formula & symmetry & system & functional & remark & ε(0) & lab value \\
\hline
w-aluminum nitride & - & +1% [0001] uniaxial strain & PBEsol & - & 8.7 & unstrained AlN (wurtzite, P63mc): static permittivity = 9 (at 1 MHz) \\
ordered Cd0.5Zn0.5S & P-4m2, tetragonal & +2.25% biaxial strain parallel to (001), zero out-of-plane strain & PBEsol & doubtful & 10.2 & - \\
anatase TiO2 & I41/amd & +2% biaxial strain in the (001) plane, other dimensions held & PBEsol & doubtful & 104.8 & unstrained TiO2 (anatase, I41/amd): static permittivity = 31 (298 K, at 1 MHz) \\
beta-silicon nitride & - & under biaxial strain of -0.8% in the (0001) plane & r²SCAN & - & 7.7 & unstrained Si3N4 (β, P63/m): static permittivity = 7.9 (ceramic, 298 K) \\
ScInO3 & R3c & - & PBEsol & - & 16.5 & - \\
Na2MoO4 & Fd-3m & +0.5% uniaxial strain along [001] & PBEsol & - & 6.5 & unstrained Na2MoO4 (Fd-3m): static permittivity = 4.1 (ceramic, microwave, 13.394 GHz) \\
PbTi2SnO6 & P4mm & - & PBEsol & - & 49.3 & - \\
argutite (germanium dioxide) & - & under biaxial strain of +0.75% in the (001) plane & PBE & doubtful & 16.1 & unstrained GeO2 (P42/mnm): static permittivity = 14.5 (single crystal, in the basal plane, infrared reflectance) \\
ordered Sc0.5In0.5N & R-3m, rhombohedral & under biaxial strain of -0.5% in the (0001) plane & PBE & - & 45.5 & - \\
hexagonal cesium magnesium chloride & - & under biaxial strain of -1.2% in the (0001) plane & PBE & - & 8.7 & - \\
NaLiClBr & R3m & - & PBE & - & 12.5 & - \\
half-Heusler SnCoNb & - & under biaxial strain of +1.5% in the (001) plane & PBEsol & doubtful & 36.8 & - \\
lanthanum disilicate & P2_1/m, monoclinic & under biaxial strain of +1.5% in the (001) plane & PBEsol & - & 11.6 & - \\
Ge5Si9 & R3m, rhombohedral & - & PBE & doubtful & 14.6 & - \\
NbAlMg4O8 & I-4, tetragonal & - & PBE & - & 8.2 & - \\
YKF2I2 & R3m, rhombohedral & - & PBE+D3(BJ) & doubtful & 11.4 & - \\
wurtzite magnesium telluride & - & - & PBE & - & 8.0 & static permittivity = 6.1 (β, wurtzite) \\
Ga4PAs3 & P-4m2 & - & PBEsol & doubtful & 15.6 & - \\
wurtzite beryllium selenide & - & under biaxial strain of -1.5% in the (0001) plane & PBEsol & - & 7.6 & - \\
BeLiP & P4/nmm, tetragonal & under biaxial strain of +1% in the (001) plane & PBE & - & 15.9 & - \\
lithium bifluoride & R-3m, rhombohedral & - & PBEsol & - & 7.3 & - \\
AlGaInN3 & Cm, monoclinic & - & PBE & doubtful & 11.4 & - \\
Cu2InAlO4 & P-3m1 & - & PBE & doubtful & 9.9 & - \\
InAlO3 & P6_3/mmc, hexagonal & - & LDA & - & 10.2 & - \\
sodium bifluoride & R-3m, rhombohedral & -3.6% [0001] uniaxial strain & PBEsol & - & 4.1 & - \\
sodium hydride & Fm-3m, cubic & - & r²SCAN & - & 8.6 & - \\
ordered CsBr0.75Cl0.25 & Im-3m, cubic & - & r2SCAN+D4 & - & 7.5 & - \\
ordered AlP0.6As0.4 & I-4m2, tetragonal & - & PBEsol & - & 10.9 & - \\
otavite (CdCO3) & R-3c & - & r²SCAN & - & 9.8 & - \\
cubic zinc telluride & - & under biaxial strain of +1% in the (111) plane & PBE & doubtful & 12.4 & unstrained ZnTe (cubic, F-43m): static permittivity = 10 (unclamped) \\
tetragonal gamma-lithium aluminate & - & under biaxial strain of -0.8% in the (001) plane & PBEsol & - & 6.1 & - \\
hydrophilite (calcium chloride) & - & +2.4% biaxial strain parallel to (010), zero out-of-plane strain & PBE & - & 7.5 & unstrained CaCl2 (deformed rutile, Pnnm): static permittivity = 10.5 \\